First-principles data

Q: What does HSE06 give for Ti_Sc in delafossite CuScO2 (R-3m, #166) (1 in 13) (remark: doubtful)?
A: The calculated max. energy gap near E_F is 2.326 eV.
As measured, undoped CuScO2 (3-layer polytype, R-3m) has an optical gap of 3.88 eV (powder, UV-vis absorption spectra).